First-principles data

Crystal & Symmetry & Case & Functional & Remark & Result & observed \\
\hline
cubic W3Nb & No. 221 & - & PET-MAD-S 1.6 (machine-learned potential) & - & heat of formation 0.5 eV atom⁻¹ & - \\
cubic HfZr3C4 & No. 221 & - & PET-OMAD-S (machine-learned potential) & - & Voigt–Reuss–Hill shear modulus 143.1 GPa; Young's modulus (Voigt–Reuss–Hill average) 354.5 GPa; highest zone-center phonon frequency of the computed cell 544.6 cm^-1; alloy formation enthalpy from the Fm-3m parent compounds ZrC and HfC 3.132 meV/atom; Poisson's ratio (Voigt–Reuss–Hill average) 0.238; isotropic aggregate V_P 7.113 km s⁻¹ & - \\
delafossite YCuO2 & R-3m & - & GGA-PBEsol & doubtful: it relaxed to a cell whose proportions differ from the given one's by over 8% & second-order elastic constant C44 13.71 GPa; highest zone-center phonon frequency of the computed cell 678.3 cm^-1; Poisson's ratio (Voigt–Reuss–Hill average) 0.375 & - \\
gamma-TiAl & P4/mmm & - & r²SCAN & - & phonon-limited basal-plane resistivity at 300 K 14.53 μΩ cm; e-ph resistivity at 300 K (I ∥ c) 26.59 μΩ cm; λ_ep 0.384; electron mean free path at 300 K 6.106 nm & TiAl (phase not stated): resistivity = 48.5 μΩ cm (fused sample) \\
TiInN2 & P4/nmm & 2 + 2 superlattice & r²SCAN & - & DOS within ~0.4 eV of E_F 0.261 states/eV per atom & - \\
AlBPSb & P3m1 & - & GW (G0W0 from PBEsol) & - & theoretical E_g 1.2 eV & - \\
zinc-blende InP & F-43m & -0.75% biaxial strain in the (001) plane & GFN1-xTB (tight binding) & - & volume 27 Å3/atom & unstrained InP (F-43m): volume = 25.41 Å³/atom (diffraction) \\
tetragonal TiAu & No. 129 & lattice fixed to that of TiCu & r²SCAN & - & DOS within ~0.2 eV of E_F 0.401 states/eV per atom; avg. Fermi velocity v_F 5.288 10⁵ m/s & - \\
tetragonal TaMo2Pt & No. 131 & - & EAM (force field) & - & bulk modulus B 244 GPa & - \\
cubic Ca3NSb & No. 221 & ε_biax = -1% in the (111) plane & GGA-PBEsol & doubtful: the gap is so narrow that the bands may be inverted & hole conductivity effective mass (directional harmonic mean) 0.129 m₀ & - \\
cubic Zn3CdS4 & No. 215 & - & GGA-PBEsol & - & volume 20 Å3/atom & - \\
hexagonal ZrHfC2 & No. 187 & - & GGA-PBEsol & - & heat of formation -0.6 eV atom⁻¹ & - \\
hexagonal Ta2VN3 & No. 189 & - & GGA-PBEsol & - & theoretical density 11.81 g/cm^3; ⟨d_NN⟩ 1.992 angstrom; a 5.081 angstrom; c-axis lattice parameter 2.861 angstrom; ⟨d_NN⟩ (V site, 3-fold coordination) 1.917 angstrom & - \\
TaWMoP3 & P-6 & - & r²SCAN & - & DOS within ~0.2 eV of E_F 0.301 states/eV per atom & - \\
NaZnAs & P4/nmm & - & r²SCAN & - & theoretical lowest direct bandgap 0.960 eV & - \\
Na4ClF3 & Pm-3m & - & GGA-PBEsol & - & θ_D from the mean sound velocity 406.2 K & - \\
fluorite cadmium(II) fluoride & No. 225 & +2.25% equibiaxial strain in (001), other strain components zero & GW (G0W0 from PBE) & - & theoretical lowest direct bandgap 5.980 eV & unstrained CdF2 (Fm-3m): smallest direct gap = 8.4 eV \\
rock-salt CaO & Fm-3m & - & GGA-PBEsol & - & theoretical density 3.437 g/cm^3; ⟨d_NN⟩ 2.384 angstrom; a 4.767 angstrom; ⟨d_NN⟩ (Ca site, 6-fold coordination) 2.384 angstrom & density = 3.34 g/cm³ (cubic, 298 K), a = 4.811 Å \\
B3 aluminium arsenide & - & +2.25% axial strain along [111] at fixed cross-section & GGA-PBEsol & - & ⟨d_NN⟩ 2.472 angstrom; smallest first-neighbour distance of aluminum 2.472 angstrom; longest Al–X distance (X = first-shell neighbor) 2.494 angstrom & - \\
B1 zinc(II) oxide & - & - & GGA-PBEsol & - & Poisson's ratio (Voigt–Reuss–Hill average) 0.336; isotropic aggregate V_P 6.371 km s⁻¹; v_t (polycrystal) 3.168 km s⁻¹; θ_D from the mean sound velocity 496.2 K & ZnO (P63mc): longitudinal speed of sound = 6.4 km/s (300 K), transverse speed of sound = 2.73 km/s (303 K); ZnO (wurtzite, P63mc): Poisson's ratio = 0.35 (Voigt average from measured single-crystal stiffnesses), Debye temperature = 416 K (calorimetric, low-temperature limit) \\
AlB2-type titanium diboride & No. 191 & at a pressure of 4.5 GPa & GGA-PBEsol & - & relative volume variation -1.641 % & - \\
zinc-blende CdSe & F-43m & - & GGA-PBEsol & - & bulk modulus B 52 GPa & CdSe (P63mc): bulk modulus = 53.4 GPa \\
tetragonal Al2AsSb & No. 115 & -2.4% [001] uniaxial strain & GGA-PBEsol & - & energy difference ΔE with respect to the unstrained lattice 2.790 meV/atom; uniaxial stress (tension positive) -1.374 GPa & - \\
AlB2-type YB2 & P6/mmm & - & GGA-PBEsol & - & a 3.273 angstrom; c-axis lattice parameter 3.822 angstrom; theoretical density 5.176 g/cm^3; ⟨d_NN⟩ 2.156 angstrom; smallest first-neighbour distance of boron 1.890 angstrom; longest B–X distance (X = first-shell neighbor) 1.890 angstrom & a = 3.304, c = 3.846 Å (diffraction), density = 5.07 g/cm³ (AlB2 type, X-ray density) \\